Simulation summary

Calculations on NiPd in Pm-3m with MACE-MPA-0 (machine-learned potential) yield an energy of formation of 0.1 eV per atom. Calculations on Hg5SeTe4 in I-4 with PET-OMat-S+D3(BJ) (machine-learned potential) yield an energy of formation of -0.1 eV per atom. Calculations on NaO4I in I4_1/a (+2.4% uniaxial deformation along [110]) with CHGNet 0.3.0 (machine-learned potential) (remark: without LO-TO splitting) yield a top optical phonon of 754 cm⁻¹. When unstrained NaO4I (I41/a) is measured, the highest zone-centre phonon is 847.3 cm⁻¹ (powder, 293 K, Raman). With DFT-r2SCAN, we obtain for RuCo3Si8 in R-3m (remark: doubtful: it includes the strain energy of another functional's geometry) an energy of formation of -0.4 eV per atom. Calculations on trigonal Se (at 4 GPa) with HSE06@PBE yield a calculated smallest direct gap of 0.952 eV. Experiment gives Se (P3221) at ambient pressure a smallest direct gap of 1.95 eV (at an unstated temperature). With DFT-r2SCAN, we obtain for a two-dimensional structure of MoSSe (+4.8% in-plane biaxial strain) an energy relative to the unstrained cell of 62.54 meV/atom and a mean in-plane stress, positive in tension of 6.419 N/m. Calculations on Li2PdO2 in C2 with MACE-MPA-0 (machine-learned potential) yield a volume of 11 Å³ per atom. As measured, Li2PdO2 (Immm) has a volume of 10.41 Å³/atom (diffraction). With DFT-HSE06, we obtain for Y2GaAlN4 in P2/m a calculated band gap of 2.2 eV. Calculations on MoSi4C5 in P3m1 (+1.5% uniaxial deformation along [0001]) with GFN1-xTB (tight binding) yield a density of states within about 0.2 eV of the Fermi level of 0.294 states/eV per atom, an energy relative to the unstrained cell of 2.877 meV/atom and a uniaxial stress, positive in tension of 4.357 GPa. Calculations on WMoO4 in Cmmm (+0.75% uniaxial deformation along [010]) with DFT-r2SCAN yield a density of states at the Fermi level of 0.276 states/eV per atom, an energy relative to the unstrained cell of 1.212 meV/atom and a uniaxial stress, positive in tension of 4.845 GPa. Calculations on HfTi3O8 in P-4m2 with DFT-PBEsol yield a volume of 12 Å³ per atom. Calculations on AgLiTa2O6 in Cmmm with GW (G₀W₀@PBE) yield a calculated band gap of 3.0 eV.